compound, space group, functional, volume per atom [Å³ per atom], expt.
monoclinic BaBiO₃, #12, r²SCAN, 16.6, volume 16.42 Å³/atom (diffraction)
HfMnAs, Pnma, r²SCAN, 15.9, -
Rb₄BeH₆, #8, r²SCAN, 21.6, -
V₃NiIr₂, #65, r²SCAN, 13.0, -
LiMnAlH₆, #14, r²SCAN, 8.0, -
Hf₂SnP, #160, r²SCAN, 20.4, -
CaFePdGe2, I-4m2, r²SCAN, 18.2, -
RbNaCoBr₄, #11, r²SCAN+U+rVV10, 31.1, -
Na₃PuSb₂Te₆, #12, r²SCAN+rVV10, 31.6, -
Na₂CePa₂Se₆, #12, r²SCAN+rVV10, 28.9, -
Sr(NH₃)₂Cl₂, #12, r²SCAN+rVV10, 15.2, -
Bi2ScO4Cl, P4/mmm, r²SCAN, 15.8, -
Fe2Cr3O12, P-1, r²SCAN+U, 13.7, -
CsAm(SO₄)₂, #147, r²SCAN, 18.4, -
Rb₃SiTe₃, #12, r²SCAN+rVV10, 40.1, -
Cu₃(TeO₃)₂Cl₂, #12, r²SCAN+rVV10, 16.5, -
La₃Pt₄Ga₇, #12, r²SCAN, 19.7, -
MgCoTeO₆, #149, r²SCAN+U, 10.6, -
TlPbNdBr6, P-31c, r²SCAN+rVV10, 38.0, -
Mg₃Ti₂VN₆, #2, r²SCAN, 9.7, -
Na₄PuO₄(OH)₃·2H₂O, #2, r²SCAN+U, 10.9, "volume 11.02 Å³/atom (100 K, diffraction)"
MnRhCuZn, #119, r²SCAN, 13.2, -
ScAg₂Sb, #123, r²SCAN, 20.3, -
RbTl₂InCl₄, #10, r²SCAN+rVV10, 32.7, -
C14 Laves phase ScTc₂, -, r²SCAN, 16.8, -
KTl2Cu2F7, I4/mmm, r²SCAN, 15.1, -
La₅SbSe₄, #71, r²SCAN+rVV10, 29.4, -
Au₂GeP₂, #12, r²SCAN, 19.4, -
Sr₅CaBi₄, #12, r²SCAN+rVV10, 39.7, -
GeSi₂H, #164, r²SCAN+rVV10, 18.5, -
RbFe₂Cl₆, #5, r²SCAN+U+rVV10, 30.8, -
BaYSi2, Cmcm, r²SCAN, 27.1, -